DFT results

PET-OMat-S (machine-learned potential) run on TiCaAsBr (space group Pmm2, No. 25) finished: cell volume per atom = 24 Å³/atom
PET-OMat-S+D3(BJ) (machine-learned potential) run on ordered GaSe₀.₅S₀.₅ (space group P6̄m2, No. 187) finished: cell volume per atom = 23 Å³/atom
PET-OMAD-S (machine-learned potential) run on Al₆P₃As₂Sb (space group P3m1, No. 156) finished: cell volume per atom = 23 Å³/atom
PBEsol run on AsGaAl₂N₄ (space group Pm, No. 6) finished: cell volume per atom = 11 Å³/atom
MACE-MPA-0 (machine-learned potential) run on ordered Hf₀.₅Zr₀.₅Mo₂N₃ (space group P3m1, No. 156) finished: cell volume per atom = 11 Å³/atom
PET-MAD-S 1.6 (machine-learned potential) run on PbCdSSe (space group Pmm2) finished: cell volume per atom = 27 Å³/atom
PBE run on PdAg₂H₄ (space group I4/mmm, No. 139) finished: cell volume per atom = 11 Å³/atom
LDA run on 3C-GaP finished: cell volume per atom = 20 Å³/atom; vs experiment: volume = 20.24 Å³/atom (diffraction)